crystal & symmetry & system & theory & computed band gap [eV] & lab value \\
\hline
lithium zinc nitride & F-43m & start: r²SCAN & GW (G₀W₀@r2SCAN) & 1.92 & band gap = 1.91 eV (at an unstated temperature) \\